{"formula": "GeSb₂Se₄", "sg": "R3m", "case": "atomically thin sheet, layer number N = 1", "xc": "LDA", "remark": "doubtful", "electron affinity [eV]": 4.80}
{"formula": "zinc-blende CdSe", "sg": "F-43m", "measured": "CdSe (P63mc): volume 28.05 Å³/atom (diffraction)", "xc": "PBE", "volume [Å³/atom]": 30.0}